Calculated properties

r2SCAN run on NaCl-type lutetium monosulfide finished: volume per atom = 19.3 Å³ per atom [observed: volume 18.82 Å³/atom (diffraction)]
r²SCANh run on hexagonal PbNbSe₂ (space group P-6m2) finished: volume per atom = 24.5 Å³ per atom
r2SCAN run on rhombohedral KLiBi₂O₆ (space group R3) finished: volume per atom = 17.0 Å³ per atom
HSE06+D3 run on monoclinic Nb₂TeSe₂O₁₂ (space group C2) finished: volume per atom = 13.9 Å³ per atom